| compound | space group | case | functional | remark | result | measured |
|---|---|---|---|---|---|---|
| La2BiFeO6 | R-3 | - | DFT-PBEsol | doubtful | maximum atom-resolved spin moment 3.859 μB | - |
| NbWS4 | P-6m2 | +0.5% biaxial strain in the (0001) plane | DFT (LDA) | - | average DOS within approximately ±0.2 eV of the Fermi level 0.418 states/eV per atom; strain energy E_s 0.695 meV/atom; average in-plane stress (tensile positive) 1.396 GPa | - |
| trigonal Nb2S2SeTe | P3m1 | - | DFT-PBE | doubtful: it includes the strain energy of another functional's geometry | formation energy per atom -0.85 eV/atom | - |
| AuAlTe2 | P-3m1 | - | DFT-PBEsol | - | volume 23.8 Å3/atom | - |
| tetragonal Mg2ZrTiO6 | I4/m | - | MACE-MPA-0 (machine-learned potential) | - | volume 11.8 Å3/atom | - |
| rhombohedral BaTi2HfO6 | R3 | - | PET-OMat-S (machine-learned potential) | - | volume 12.8 Å3/atom | - |
| cubic W3Pt | Pm-3m | at the lattice parameters of Ni3Pt | DFT-PBE | - | nearest-neighbor distance averaged over all atoms 2.584 Å; mean bond length between the W site and its 12 nearest neighbours 2.584 Å | - |
| hexagonal KCo2In9 | P6/mmm | (10-10)-plane biaxial strain: +3% | DFT-PBEsol | - | average DOS within approximately ±0.4 eV of the Fermi level 0.376 states/eV per atom; strain energy E_s 11.10 meV/atom; average in-plane stress (tensile positive) 2.684 GPa | - |
| rhombohedral WMo | R3 | (10-10)-plane biaxial strain: -1.2% | AM05 | - | average DOS within approximately ±0.2 eV of the Fermi level 0.498 states/eV per atom | - |
| monoclinic In3Se2S | Cm | - | DFT (LDA) | doubtful: it includes the strain energy of another functional's geometry | formation energy per atom -0.51 eV/atom | - |
| monoclinic HfWTa2Si4 | Pm | - | WC | - | theoretical bandgap energy 0.00 eV | - |
| orthorhombic Cd2MgS2Se | Imm2 | - | DFT-PBEsol | - | electron effective mass 0.15 m₀ | - |
| InAlSb2 | P-4m2 | - | r2SCAN+D3(BJ) | - | volume 31.5 Å3/atom | - |
| orthorhombic CuAuBrI | Pmm2 | - | vdW-DF-cx | without LO-TO splitting | maximum zone-center phonon frequency (no LO-TO splitting) 150 cm^-1 | - |
| orthorhombic HfZr2TiN4 | Pmm2 | (001)-plane biaxial strain: -1.5% | DFT-r2SCAN | - | length of lattice vector a 3.127 Å; b 4.434 Å; cell parameter along the c axis 6.424 Å; mass density 8.664 g cm⁻³; nearest-neighbor distance averaged over all atoms 2.196 Å; shortest bond length from Ti to its first coordination sphere 2.172 Å | - |
| monoclinic InGa2AsSb2 | Cm | uniaxial strain ∥ [100]: +1.6% | DFT-PBEsol | - | strain energy E_s 1.907 meV/atom; σ (uniaxial, tension positive) 1.391 GPa | - |
| tetragonal Ag2Li4BiSb | P4/nmm | uniaxial strain ∥ [100]: -1% | DFT (LDA) | - | average DOS within approximately ±0.4 eV of the Fermi level 0.167 states/eV per atom; strain energy E_s 0.443 meV/atom; σ (uniaxial, tension positive) -0.750 GPa | - |
| sapphire (Al2O3) | - | at 15 gigapascals | DFT-PBEsol | - | length of lattice vector a 4.695 Å; cell parameter along the c axis 12.77 Å; mass density 4.169 g cm⁻³; nearest-neighbor distance averaged over all atoms 1.829 Å | Al2O3 (corundum, R-3c) at ambient pressure: a = 4.76, c = 12.99 Å (room temperature or extrapolated to static limit), density 4 g/cm³ (298 K) |
| tetragonal LiAu2SbI6 | P4/m | - | DFT-PBE | - | formation energy per atom -0.11 eV/atom | - |
| tetragonal LiLaVO4 | P4/nmm | without spin polarization | r2SCAN+rVV10 | - | relative energy vs. FM start 227.8 meV per V atom | - |
| trigonal Cu2GaAlO4 | P-3m1 | (0001)-plane biaxial strain: +2.4% | DFT-PBEsol | - | ε(0) 10.1 | - |
| orthorhombic ZrO2 | Pca21 | (001)-plane biaxial strain: -2% | rigid-ion Morse (force field) | - | strain energy E_s 18.44 meV/atom; average in-plane stress (tensile positive) -13.26 GPa | - |
| cubic WTaFe2 | Fm-3m | - | EAM (force field) | - | modulus of rigidity (Hill average) 81.20 GPa; E_VRH 217.5 GPa; c11 293.5 GPa; c12 191.9 GPa; c44 111.2 GPa; polycrystalline Poisson's ratio ν (Hill average) 0.339 | - |
| β-Si3N4 | - | - | DFT (LDA) | - | formation energy per atom -1.47 eV/atom | formation enthalpy -828 kJ/mol (powder, 298.15 K, fluorine combustion calorimetry) |
| Y3Co13B2 | P6/mmm | - | DFT-PBE | - | length of lattice vector a 4.976 Å; cell parameter along the c axis 10.76 Å | a = 5.006, c = 10.853 Å (298 K) |
| Hf2ZrTiO8 | P-4m2 | at 3 GPa | DFT-PBE | - | volume 10.8 Å3/atom | - |
| trigonal ScGaSb2 | P3m1 | - | RPBE | - | electron effective mass 0.73 m₀ | - |
| rhombohedral PbVN2 | R-3m | at 12 gigapascals | LAK | - | average DOS within approximately ±0.2 eV of the Fermi level 0.343 states/eV per atom; mean Fermi velocity ⟨v_F⟩ 4.400 10⁵ m/s | - |
| Hf2TiC2N | P3m1 | - | r2SCAN+rVV10 | - | average DOS within approximately ±0.2 eV of the Fermi level 0.195 states/eV per atom | - |
| trigonal WMo3S3Se5 | P3m1 | (0001)-plane biaxial strain: +1.5% | PBE+D3(BJ) | - | reciprocal of the direction-averaged inverse hole effective mass 0.916 m₀; strain energy E_s 6.284 meV/atom; average in-plane stress (tensile positive) 3.563 GPa | - |
| tetragonal HfZrSi2O8 | I-4m2 | -4.5% (110) biaxial strain, out-of-plane dimension fixed | DFT-PBEsol | doubtful | strain energy E_s 82.60 meV/atom | - |
| 1T-PtSe2 | - | - | DFT (LDA) | - | lowest optical phonon frequency at Γ (imaginary shown as negative) 162.0 cm^-1 | - |